First-principles data

monoclinic Tl4AsP3S8Se8 (#5), on the lattice of In4AsP3S8Se8 by DFT-PBEsol => me* 0.16 mₑ
BaSrLaTaO6 (Cm) by mBJ => me* 1.45 mₑ
CdZn2HgSe3Te (Cc) by DFT (r2SCAN) => me* 0.07 mₑ
C6H5NO3 (P21/m), at 2 GPa by rev-vdW-DF2 => me* 1.93 mₑ
monoclinic AlAgMgTe3 (#8) by TASK (remark: doubtful) => me* 0.27 mₑ
trigonal CaAt2 (#164) by MS1 => me* 0.22 mₑ
monoclinic As2SeS2O2 (#15) by r²SCAN-L => me* 1.23 mₑ
trigonal CsGeSbCl6 (#149) by DFT (r2SCAN) => me* 0.88 mₑ
ZrTiPd2Si2 (P-4m2) by DFT (r2SCAN) (remark: doubtful) => me* 0.88 mₑ
orthorhombic Ag3AsS4 (#31), -1% biaxial strain in the (100) plane by DFT (r2SCAN) => me* 0.17 mₑ
tetragonal ReLaK2N4 (#82) by DFT-PBEsol => me* 0.90 mₑ
monoclinic GaB3NPAs2 (#8) by DFT (r2SCAN) => me* 0.45 mₑ
zinc-blende ZnTe, +2.4% shear strain between [110] and [001] by MS-B86bl => me* 0.09 mₑ [observed: unstrained ZnTe (F-43m): electron mass 0.13 m_e]
Li2CdGeS4 (I-42m) by AM05 => me* 0.26 mₑ
monoclinic MgPbAsO4F (#15), on the lattice of CaMgAsO4F by DFT (r2SCAN) (remark: doubtful) => me* 0.98 mₑ
monoclinic GeCl3F3Si (#12) by DFT (LDA) => me* 1.13 mₑ